First-principles data

SiO<sub>2</sub> (silica) in P6<sub>3</sub>22, hexagonal, under uniaxial strain of -1.6% in the [11-20] direction / Vashishta (force field) / energy relative to the unstrained cell 0.654 meV/atom / uniaxial stress, positive in tension -0.839 GPa
In6BAsP2Sb4 in Cm / SOGGA / formation energy 0.09 eV per atom
ordered Cu<sub>2</sub>Zn<sub>0.5</sub>Cd<sub>0.5</sub>SnS<sub>4</sub> in C2, monoclinic, (001)-plane biaxial strain: +2%, cell clamped out of plane / HSE / calculated band gap 1.29 eV
LiMnIrO<sub>6</sub> in P-31c, trigonal / GGA-PBEsol (remark: doubtful) / magnetic moment 0.11 μB per atom
2H-silver aluminate, (11-20)-plane biaxial strain: +2.4%, cell clamped out of plane / GGA-PBEsol / onset of strong absorption (10 per μm) 2.877 eV / reflectance at 589 nm 22.02 % / refractive index at 589 nm 2.768 / extinction coefficient at 589 nm 0.000 / refractive index at 193 nm 0.974 / extinction coefficient at 193 nm 0.663
UV<sub>2</sub> in Fd-3m, cubic, under uniaxial strain of +3% in the [001] direction / GGA-PBEsol / lowest optical phonon at the zone centre (negative if imaginary) 86.36 cm⁻¹
Hf2NbB6 in P6/mmm / PET-MAD-S 1.6 (machine-learned potential) / volume 9.7 Å³ per atom
Fe<sub>2</sub>PtAu<sub>3</sub>Ir<sub>2</sub> in Pmmm, orthorhombic, biaxially strained by -1.6% in the (010) plane / MACE-MPA-0 (machine-learned potential) / volume 15.2 Å³ per atom
wolframite-type magnesium molybdate in P2/c, monoclinic / r²SCAN / formation energy -2.54 eV per atom; vs experiment: MgMoO4 (monoclinic, C2/m): formation enthalpy = -1400.4 kJ/mol, or -2.419 eV/atom (298 K)
CoPd<sub>3</sub>Sn<sub>4</sub> in P-3m1, trigonal / MACE-MPA-0 (machine-learned potential) / shear modulus (Hill average) 31.48 GPa / Young's modulus (Hill average) 85.20 GPa / elastic constant C11 120.9 GPa / elastic constant C12 89.75 GPa / elastic constant C13 73.42 GPa / elastic constant C33 159.3 GPa
CuMnGaS3 in P1, spins up-up-down-down / HSE / magnetic moment 0.00 μB per atom
MnNi2Co3 in C2/m / MEAM (force field) / bulk modulus 194 GPa
PbGeSi<sub>3</sub> in Imm2, orthorhombic / rSCAN (remark: doubtful: the gap is so narrow that the bands may be crossed or inverted) / calculated band gap 0.06 eV
SnGe<sub>2</sub>SSe<sub>5</sub> in Cm, monoclinic / PBEsol+D3(BJ) / calculated band gap 0.20 eV
Ca4Ni4Ga in C2/m / r2SCAN+rVV10 / formation energy -0.21 eV per atom
MgAu2Ga in Fm-3m / HSE / volume 17.1 Å³ per atom; vs experiment: MgAu2Ga (P63/mmc): volume = 17.91 Å³/atom (297 K, diffraction)
Al3B3N3SbP2 in P31m, +1.5% biaxial strain in the (0001) plane, other dimensions held / GGA-PBEsol / onset of strong absorption (10 per μm) 2.412 eV / reflectance at 589 nm 30.36 % / refractive index at 589 nm 3.450 / extinction coefficient at 589 nm 0.110 / refractive index at 193 nm 2.741 / extinction coefficient at 193 nm 2.132
CrCo<sub>5</sub> in Amm2, orthorhombic / GGA-PBEsol (remark: doubtful) / volume 10.2 Å³ per atom
CdI2-type hafnium diselenide, under uniaxial strain of +1.5% in the [0001] direction / HSE06+D3 / electron effective mass 0.46 electron masses
PdCu<sub>2</sub>Ag in P4/mmm, tetragonal / HSE (remark: without LO-TO splitting) / highest zone-center phonon 212 cm⁻¹
delta-vanadyl phosphate, ε = +2% along [001], all other strain components zero / GGA-PBEsol / hole mass (harmonic mean over directions) 3.907 m_e / energy relative to the unstrained cell 2.958 meV/atom / uniaxial stress, positive in tension 3.614 GPa
HfIrCu in Cmcm, orthorhombic / SevenNet-0 (machine-learned potential) / formation energy -0.61 eV per atom
K<sub>2</sub>SnF<sub>6</sub> (potassium hexafluorostannate) in Fm-3m, cubic / LDA (remark: doubtful) / hole mass (harmonic mean over directions) 3.724 m_e
RaSrCaFeO<sub>6</sub> in F-43m, cubic / GGA-PBEsol / volume 13.5 Å³ per atom